At the r²SCAN+rVV10 level, Cl3 Ni1 Tl1 (P6_3/mmc) shows a net moment of 0.00 μB/atom. According to PBE+U, F1 Mn1 Ni1 O4 P1 (C2/c) has a net moment of 0.00 μB/atom. At the r²SCAN+U level, KCoO2 (Pna21) shows a calculated least direct gap of 1.70 eV. At the r²SCAN+rVV10 level, 3R-silver indium oxide shows a volume of 14.6 Å³/atom. In experiments on it, the volume is 14.63 Å³/atom (diffraction). According to PBE, Al1 Pr1 Si1 (I4_1md) has a volume of 22.1 Å³/atom. According to r²SCAN+rVV10, lithium scandium bromide (C2) has a net moment of 0.00 μB/atom. According to r²SCAN+U, Mg2 Mn1 O4 (Cmmm) has a bulk modulus of 134 GPa. According to r²SCAN+rVV10, K2 Na2 O5 Te1 (C2) has a net moment of 0.00 μB/atom. At the PBE+U level, Cs2 F6 Mo1 Na1 (Fm-3m) shows a static permittivity of 7.4. According to r2SCAN, RbMnP (P4/nmm) has an energy of formation of -0.66 eV/atom. At the PBE level, Ca1 Cr1 F4 (I4/mcm) shows a net moment of 0.00 μB/atom. According to r2SCAN, H9 Pu1 V1 (P-6m2) has a volume of 6.8 Å³/atom. According to r²SCAN+U, Mn2 O6 Pt1 (P4_2/mnm) has a spin polarisation of a current along its best direction of 0.0 %, a largest altermagnetic splitting of 0.00 eV, a mean altermagnetic splitting of 0.000 eV and a lead of the best altermagnetic order over the best other of -15.8 meV per magnetic atom. At the r2SCAN level, Bi2 Fe1 Li1 S5 (P2/m) shows a density of 4.87 g/cm³, an energy above competing phases of 43 meV/atom and a cohesive energy of 3.46 eV/atom. At the r²SCAN+rVV10 level, Br3 Gd3 N2 (P2_1/m) shows a net moment of 0.00 μB/atom. According to r²SCAN+U, Mn3 O6 Ta1 (P1) has a largest atomic moment of 4.15 μB, a magnetisation of 0.41 T and a lead of parallel spins over the best other order of -24 meV per magnetic atom.